DFT results

DFT (LDA) predicts that NaCoZr2H11 (C2/m) has a calculated VBM–CBM gap of 0.00 eV. SCAN predicts that In4AlP2Sb3 (Imm2) (+0.5% biaxial strain in the (001) plane) (remark: doubtful: the gap is so narrow that the bands may be crossed or inverted) has a calculated VBM–CBM gap of 0.07 eV. BLYP predicts that CdMg4S5 (R3m) has a calculated VBM–CBM gap of 2.20 eV. hybrid DFT (HSE06) predicts that WSSe (P6̄m2, no. 187) ((0001) plane strained biaxially by +2%, remaining dimensions unchanged) has a calculated VBM–CBM gap of 0.96 eV. As measured, WSSe (P3m1) has an optical gap of 1.89 eV (film, 1 layer, 4 K, reflectance contrast and photoluminescence). DFT (LDA) gives ferroelectric sodium nitrite ((100) plane strained biaxially by -3.6%, remaining dimensions unchanged) a calculated VBM–CBM gap of 2.24 eV. Experiment gives unstrained NaNO2 (Imm2) an optical gap of 3.14 eV (single crystal, 298 K, approximate, optical absorption edge). HSE06@PBE predicts that zinc silicon nitride (P2₁/c, no. 14) has a calculated VBM–CBM gap of 4.41 eV. r2SCAN+rVV10 gives AuAg2PdIn (R3m) a calculated VBM–CBM gap of 0.00 eV. PW91 gives InGaP₂ (P3m1, no. 156) a calculated VBM–CBM gap of 0.46 eV. Experimentally, Ga0.5In0.5P (alloy, F-43m) has a band gap of 1.85 eV (direct). GW (G₀W₀@PBE) gives CdI2-type tin(IV) selenide a calculated VBM–CBM gap of 1.15 eV. Experimentally, SnSe2 (P-3m1) has a band gap of 1.0 eV (n-type). HSE06@PBE gives ZrSnS₄ (P3m1, no. 156) ([11̄00]–[0001] shear strain: +3%) a calculated VBM–CBM gap of 1.83 eV. DFT (PBEsol) predicts that NiZnS₂ (C2/m, no. 12) has a calculated VBM–CBM gap of 0.00 eV. DFT (PBEsol) predicts that NaLaSn₂O₆ (I4̄2m, no. 121) has a calculated VBM–CBM gap of 1.99 eV. PBE0@PBE gives NaBiSn₂O₆ (P4mm, no. 99) a calculated VBM–CBM gap of 3.76 eV. PBE+D3(BJ) gives WMo2TiSe8 (P-6m2) a calculated VBM–CBM gap of 0.00 eV. DFT (PBE) gives CuIn2PS2 (I-4m2) (at 3 GPa) (remark: doubtful: the gap is so narrow that the bands may be crossed or inverted) a calculated VBM–CBM gap of 0.07 eV. DFT (PBEsol) predicts that Sr₂TiMnO₆ (P4/mmm, no. 123) (4 GPa) (remark: not the ground state) has a calculated VBM–CBM gap of 0.00 eV. hybrid DFT (HSE06) predicts that Ba₂ZrTiO₆ (Fm3̄m, no. 225) has a calculated VBM–CBM gap of 3.76 eV. Measurements on Ba2ZrTiO6 (alloy, Pm-3m) find a band gap of 3.3 eV (diffuse reflectance). r2SCAN+D3(BJ) gives W₂O₃S₃ (Cmm2, no. 35) (-1% axial strain in the [010] direction) a calculated VBM–CBM gap of 0.00 eV. DFT (PBE) predicts that Ba₂BiTaO₆ (R3̄, no. 148) (-1% axial strain in the [11̄00] direction) (remark: doubtful: the cells may differ in a second way, such as a distortion that only some of them made, so their differences needn't come from the stated change) has a calculated VBM–CBM gap of 2.52 eV. Experiment gives Ba2BiTaO6 (R-3) a band gap of 3.2 eV (film, 40 nm, optical absorption). DFT (PBEsol) predicts that Sr₂HfSnO₆ (C2/m, no. 12) (4.5 GPa) has a calculated VBM–CBM gap of 4.03 eV. DFT (LDA) gives Hf₄Pt₃NiGe₄ (R3m, no. 160) a calculated VBM–CBM gap of 0.80 eV. DFT (PBE) gives CoNi₂Cu (P2/m, no. 10) a calculated VBM–CBM gap of 0.00 eV. DFT (r2SCAN) gives InGaN₂ (P3m1, no. 156) ((112̄0) plane strained biaxially by -1.5%) a calculated VBM–CBM gap of 0.71 eV. Experimentally, In0.5Ga0.5N (alloy, wurtzite, P63mc) has a band gap of 1.75 eV (film, 295 K, optical absorption). DFT (PBEsol) gives PdPb₂ (I4/mcm, no. 140) ((001) plane strained biaxially by +0.5%) a calculated VBM–CBM gap of 0.00 eV. Measurements on unstrained PdPb2 (I4/mcm) find a band gap of 0 eV (a metal, no gap).